Computed values

tantalum tungsten nitride TaWN$_{2}$ in P-6m2, No. 187, on the lattice of TaNbN2 | GGA-PBE | N(E) within ~0.2 eV of E$_{F}$ 0.452 states/eV per atom | average Fermi velocity 5.158 10⁵ m/s
PbGe3 in P-4m2 | WC | N(E) within ~0.2 eV of E$_{F}$ 0.120 states/eV per atom
rock-salt TaC in Fm-3m, +2.25% biaxial strain in the (110) plane | GGA-PBEsol | N(E) within ~0.2 eV of E$_{F}$ 0.320 states/eV per atom | average Fermi velocity 9.283 10⁵ m/s | average in-plane stress (σ$_{xx}$ + σ$_{yy}$)/2 (tensile > 0) 14.15 GPa
hcp Cs | r²SCAN | N(E) within ~0.2 eV of E$_{F}$ 1.147 states/eV per atom | average Fermi velocity 6.065 10⁵ m/s
Mg3CuO4 in Pm-3m, +1% biaxial strain in the (001) plane | r²SCAN | N(E) within ~0.2 eV of E$_{F}$ 0.172 states/eV per atom | E$_{strain}$ 1.670 meV per atom | average in-plane stress (σ$_{xx}$ + σ$_{yy}$)/2 (tensile > 0) 3.151 GPa
Zn-Zr compound ZnZr$_{2}$ in I4/mmm, No. 139 | GGA-PBE | N(E) within ~0.2 eV of E$_{F}$ 1.097 states/eV per atom
Ru in Fm-3m, No. 225 | RPBE | N(E) within ~0.2 eV of E$_{F}$ 1.135 states/eV per atom | average Fermi velocity 6.542 10⁵ m/s | shear modulus (VRH average) 182.7 GPa | VRH Young's modulus 453.2 GPa | elastic stiffness constant C$_{11}$ 453.4 GPa | elastic stiffness constant C$_{12}$ 209.8 GPa; vs experiment: Ru (P63/mmc): shear modulus 191.1 GPa (single crystal, Hill average of measured single-crystal constants), Young's modulus 414 GPa (annealed)
Ta-Ru compound TaRu$_{3}$ in Pm-3m, No. 221 | LDA | N(E) within ~0.2 eV of E$_{F}$ 1.059 states/eV per atom | average Fermi velocity 5.070 10⁵ m/s
Ru-Co-Al compound RuCoAl$_{2}$ in I4/mmm, No. 139, +1% uniaxial strain along [100] | GGA-PBEsol (remark: doubtful) | N(E) within ~0.2 eV of E$_{F}$ 0.515 states/eV per atom
GeSc2Se2Te2, sheet, -0.5% biaxial strain in its plane | GGA-PBEsol | N(E) within ~0.2 eV of E$_{F}$ 0.291 states/eV per atom
zirconium platinum nickel silicide ZrPtNi$_{2}$Si$_{4}$ in Pm, No. 6, +3% shear strain between [010] and [001] | optB88-vdW | N(E) within ~0.2 eV of E$_{F}$ 0.393 states/eV per atom
indium oxide In$_{2}$O in Pn-3m, No. 224 | GGA-PBE | N(E) within ~0.2 eV of E$_{F}$ 0.551 states/eV per atom
SrCaTa2O6 in Imm2, -3.6% biaxial strain in the (001) plane | LDA | N(E) within ~0.2 eV of E$_{F}$ 0.275 states/eV per atom
manganese aluminum arsenide Mn$_{2}$AlAs$_{3}$ in P-6m2, No. 187 | GGA-PBEsol | N(E) within ~0.2 eV of E$_{F}$ 0.688 states/eV per atom | spin polarization near E$_{F}$ -25.63 % | maximum site-projected spin moment 2.744 μB
tin antimonide SnSb in Pm-3m, No. 221, on the lattice of BiSb | GGA-PBEsol | N(E) within ~0.2 eV of E$_{F}$ 0.616 states/eV per atom | average Fermi velocity 12.29 10⁵ m/s
Hf2TiCN2 in P3m1, +0.5% biaxial strain in the (11-20) plane | GGA-PBE | N(E) within ~0.2 eV of E$_{F}$ 0.308 states/eV per atom | E$_{strain}$ 0.832 meV per atom | average in-plane stress (σ$_{xx}$ + σ$_{yy}$)/2 (tensile > 0) 2.577 GPa